Within r2SCAN, hexagonal Zn5Er [P6/mmm] (remark: doubtful) is found to have a density of states within about 0.2 eV of the Fermi level of 0.801 states/eV per atom.
Within SevenNet-l3i5 (machine-learned potential), orthorhombic Nb2TaZrN4 [Pmm2] (+2.4% biaxial strain parallel to (001), zero out-of-plane strain) is found to have an energy relative to the unstrained cell of 25.69 meV/atom and a mean in-plane stress, positive in tension of 14.66 GPa.
Within PBE, tetragonal Ca2NaSb3O10 [P4/mmm] (remark: doubtful: the cell is unstable against strain in DFT) is found to have an elastic constant C11 of 216.3 GPa, an elastic constant C12 of 5.74 GPa, an elastic constant C13 of 54.05 GPa, an elastic constant C33 of 110.6 GPa and an elastic constant C44 of -221.5 GPa.
tetragonal Na3Cl2Br [I4/mmm] ((110) plane strained biaxially by +3%) was studied in HSE06@PBE, where its calculated band gap equals 5.69 eV.
Within TPSS, TaSiC2 [P63mc] is found to have a density of states within about 0.2 eV of the Fermi level of 0.337 states/eV per atom.
β-quartz silicon dioxide ((0001) plane strained biaxially by +2.4%) was studied in PW91, where its calculated band gap equals 5.50 eV. In the lab, unstrained SiO2 (amorphous) shows a band gap of 8.9 eV (approximate).
Within PBE, rorisite (CaFCl) [P4/nmm] is found to have a static dielectric constant of 12.0.
NiAs-type TiAs [P63/mmc] (+1.6% biaxial strain in the (0001) plane, other dimensions held) was studied in PBE, where its lowest optical phonon at the zone centre (negative if imaginary) equals 178.1 cm⁻¹.
Within PBE, tetragonal CoTi5Sb2 [I4/mcm] is found to have a volume of 17.4 Å³/atom.
Within PBE, monoclinic SnAuIn3 [Cm] (under uniaxial strain of -3% in the [010] direction) is found to have a volume of 26.3 Å³/atom.
tetragonal Al4RhPt [P4/mmm] was studied in r2SCAN+rVV10, where its density of states within about 0.2 eV of the Fermi level equals 0.390 states/eV per atom.
Within HSE06, Pb2TiRuO6 [Pmm2] (+0.8% biaxial strain in the (001) plane) is found to have a net magnetic moment of 0.20 μB/atom.
ceria (cerium(IV) oxide) [Fm-3m] (+1.5% biaxial strain parallel to (111), zero out-of-plane strain) was studied in PBEsol, where its energy relative to the unstrained cell equals 6.710 meV/atom and its mean in-plane stress, positive in tension equals 5.843 GPa.
Ca2H3NO6 [P-62m] was studied in PBEsol, where its volume equals 9.5 Å³/atom.
Within MACE-MPA-0 (machine-learned potential), monoclinic ordered Sn0.25Ge1.75Pb [Cm] is found to have a bulk modulus of 37 GPa.
hexagonal NbYAs2Cl2 [P-6m2] was studied in optB88-vdW, where its calculated band gap equals 0.00 eV.
Within LAK, trigonal MoTa4N4Cl4 [P3m1] is found to have a density of states within about 0.4 eV of the Fermi level of 0.417 states/eV per atom.
monoclinic GeSi6C [Pm] was studied in SCAN (remark: doubtful: it includes the strain energy of another functional's geometry), where its formation energy equals 0.21 eV/atom.
HfZrO4 [I41/a] was studied in HSE06@PBE, where its calculated band gap equals 6.28 eV.
Within PBE, orthorhombic AuRbSe [Cmcm] is found to have a lattice constant a of 6.947 Å, a lattice constant b of 8.424 Å, a lattice constant c of 7.289 Å, a density of 5.628 g/cm³ and a mean distance to the nearest neighbour of 2.804 Å. Experiment gives it a = 6.782, b = 8.332, c = 6.744 Å (diffraction, on the paper's own axes).
OsSbSe [P21/c] (+2.4% biaxial strain in the (001) plane) was studied in PBEsol, where its longest distance from Se to its first shell of neighbours equals 2.793 Å and its strain normal to the (001) plane equals -1.214 %.
Within rVV10, hexagonal B2NAs [P-6m2] (in the B2NP lattice) is found to have a calculated band gap of 0.00 eV.
fcc iron was studied in PBEsol (remark: not the ground state; doubtful), where its shear modulus (Hill average) equals 189.3 GPa, its Young's modulus (Hill average) equals 474.7 GPa, its elastic constant C11 equals 471.7 GPa, its elastic constant C12 equals 245.6 GPa, its elastic constant C44 equals 267.5 GPa and its Poisson's ratio (Hill average) equals 0.254. In experiments on it, the Young's modulus is 120 GPa (austenite (fcc), 1185 K, dynamic technique), the C11 is 154 GPa (γ (fcc), single crystal, 1428 K, adiabatic, approximate), the C12 is 122 GPa (fcc, 1428 K) and the C44 is 77 GPa (fcc, 1428 K). In experiments on Fe (bcc, Im-3m), the shear modulus is 81 GPa. In experiments on Fe (α), the Poisson's ratio is 0.29 (298 K, isotropic solid).
Within PBEsol, trigonal BiInAuNi2 [P3m1] is found to have a lattice constant a of 4.361 Å, a lattice constant c of 5.388 Å, a density of 11.94 g/cm³ and a mean distance to the nearest neighbour of 2.618 Å.